Simulation summary

We ran PET-MAD-S 1.6 (machine-learned potential) on tetragonal WGeSi [I4mm, no. 107] ((001)-plane biaxial strain: +3%) and found that its atomic volume is 14.9 A^3/atom.

When CaLaAlO4 [I4mm] (on the lattice of SrLaAlO4) is calculated with PBEsol (remark: without LO-TO splitting), the highest Γ-point phonon frequency is 665 cm^-1.

We ran PBE on CsKNb2O6 [P4/mmm] and found that its electron effective mass m* is 0.39 m_e.

When tetragonal Ga2Ru [P4/mmm, no. 123] is calculated with PBE, the mean density of states in a window of roughly ±0.2 eV centred on E_F is 0.374 states/eV per atom and the average electron speed at the Fermi level is 8.255 10⁵ m/s.

We ran r²SCAN on tetragonal CaPbZrHfO6 [I-4, no. 82] (at the lattice parameters of SrPbZrHfO6) (remark: doubtful) and found that its electron effective mass m* is 0.47 m_e.

We ran r²SCAN on monoclinic RuNi3Ge2Si2 [Pm, no. 6] and found that its mean density of states in a window of roughly ±0.2 eV centred on E_F is 0.222 states/eV per atom.

When tetragonal beryllium (Be) [P42/mnm, no. 136] is calculated with PBE, the theoretical band-gap energy is 0.00 eV. Experiment gives Be (P63/mmc) a band gap of 0 eV (a metal, no gap).

We ran PBE on orthorhombic VPtNi [Imm2, no. 44] and found that its mean density of states in a window of roughly ±0.2 eV centred on E_F is 0.841 states/eV per atom and its average electron speed at the Fermi level is 3.464 10⁵ m/s.

We ran PBE on hexagonal BaTiO3 [P63/mmc] (-3% biaxial strain in the (0001) plane) and found that its mean biaxial stress (tension positive) is -9.989 GPa.

We ran PBEsol on tetragonal ordered Ta0.5Nb0.5Al3 [P4/mmm, no. 123] and found that its lattice parameter a is 3.826 Å, its unit-cell parameter c is 8.536 Å, its ρ is 5.790 g cm⁻³, its mean NN distance is 2.706 Å, its minimum first-shell distance around Al is 2.706 Å and its largest Al–ligand distance in the first coordination shell is 2.870 Å.

We ran PBE on trigonal RuNi2Si6 [P-3m1, no. 164] (sheared by +1.5% between the [11-20] and [1-100] axes) and found that its mean density of states in a window of roughly ±0.2 eV centred on E_F is 0.257 states/eV per atom, its total energy per atom referenced to zero strain is 0.457 meV atom⁻¹ and its shear stress σ_s is 0.694 GPa.

We ran PBE on Ge7C [P3m1] (+3% shear strain between [0001] and [1-100]) and found that its theoretical band-gap energy is 0.00 eV.

We ran r²SCAN on tetragonal ordered Sn0.5Ge0.5N [I-42d, no. 122] (under 16 GPa pressure) and found that its atomic volume is 12.8 A^3/atom.

We ran PBE on trigonal WNbS2Te2 [P3m1, no. 156] (at the lattice parameters of WVS2Te2) and found that its density of states at the Fermi level is 0.936 states/eV per atom.

When orthorhombic Al4PAs2Sb [Pmm2, no. 25] is calculated with PET-OMat-S (machine-learned potential), the compression modulus is 65 GPa.

We ran PET-OMat-S (machine-learned potential) on HfV2O7 [Pa-3] (+1.6% biaxial strain in the (111) plane) and found that its total energy per atom referenced to zero strain is 3.344 meV atom⁻¹ and its mean biaxial stress (tension positive) is 1.916 GPa.

We ran PBE on In2O3 [P-3m1] (remark: without LO-TO splitting) and found that its highest Γ-point phonon frequency is 488 cm^-1. Experiment gives In2O3 (cubic bixbyite, Ia-3) a highest zone-centre phonon of 628 cm⁻¹ (powder, 300 K, Raman scattering).

We ran GFN1-xTB (tight binding) on orthorhombic Ti3CN2 [Immm, no. 71] and found that its compression modulus is 247 GPa.

When rhombohedral ordered In0.5Al0.5Sb [R3m, no. 160] (sheared by +2.25% between the [1-100] and [0001] axes) is calculated with PBEsol+D3, the total energy per atom referenced to zero strain is 1.085 meV atom⁻¹ and the shear stress σ_s is 0.485 GPa.

When trigonal BaSr2Ti3O9 [P-3m1, no. 164] is calculated with SevenNet-l3i5 (machine-learned potential), the formation energy per atom is -3.12 eV per atom.

We ran PBEsol on tetragonal CsGeBrCl2 [P4/mmm, no. 123] (at the lattice parameters of CsSnBrCl2) and found that its electron effective mass m* is 0.18 m_e.

When SiIn [F-43m] is calculated with PET-OMAD-S (machine-learned potential), the relative energy E_rel (reference: I-4m2 structure) is 133.2 meV atom⁻¹.

When orthorhombic HfNbN2 [Pmmn, no. 59] is calculated with PBE, the ρ is 11.12 g cm⁻³, the mean NN distance is 2.232 Å, the lattice parameter a is 3.058 Å, the b-axis lattice constant is 5.502 Å, the unit-cell parameter c is 5.314 Å and the average distance from the Nb site to its 6 nearest neighbors is 2.230 Å.

We ran HSE06 on tetragonal ordered InP0.5As0.5 [P-4m2, no. 115] and found that its theoretical band-gap energy is 0.42 eV.

We ran r²SCAN+rVV10 on trigonal ordered Hf0.5Ti0.5S2 [P3m1, no. 156] and found that its hole eff. mass (directional harmonic avg.) is 0.698 m_e.

When B2 ruthenium monoaluminide ((001)-plane biaxial strain: -3%) is calculated with PBEsol, the ρ is 8.315 g cm⁻³, the mean NN distance is 2.554 Å, the minimum first-shell distance around Ru is 2.554 Å, the largest Ru–ligand distance in the first coordination shell is 2.554 Å and the out-of-plane strain normal to (001) is 3.101 %. Measurements on unstrained RuAl (B2, Pm-3m) find a density of 7.95 g/cm³.

We ran optB86b-vdW on Pt2Si3C3Sn2 [P3m1] (-1.2% biaxial strain in the (11-20) plane) and found that its mean density of states in a window of roughly ±0.2 eV centred on E_F is 0.262 states/eV per atom.

When Sn2S2SeTe [P3m1] (+0.75% biaxial strain in the (0001) plane) is calculated with LDA, the atomic volume is 24.6 A^3/atom.

We ran PET-OMat-S (machine-learned potential) on a sheet of V2Cl3Br3 (on the lattice of Ti2Cl3Br3) (remark: without LO-TO splitting) and found that its highest Γ-point phonon frequency is 319 cm^-1.

When hexagonal Li2SeO [P-6m2, no. 187] is calculated with SevenNet-0 (machine-learned potential) (remark: doubtful: it relaxed to a cell whose proportions differ from the given one's by over 8%), the softest optical mode frequency at q = 0 (negative if unstable) is 50.38 cm^-1.

When triclinic AlCu [P-1, no. 2] is calculated with PBE, the lattice parameter a is 4.122 Å, the b-axis lattice constant is 6.396 Å, the unit-cell parameter c is 6.400 Å, the ρ is 5.294 g cm⁻³, the mean NN distance is 2.474 Å and the minimum nearest-neighbour distance for Cu is 2.414 Å. As measured, AlCu (η, C2/m) has a density of 5.31 g/cm³.

When monoclinic Y4AsO4Cl [P2/m, no. 10] (uniaxial [010] strain of +0.5%) is calculated with PBE0@PBE, the theoretical E_g (direct) is 2.738 eV.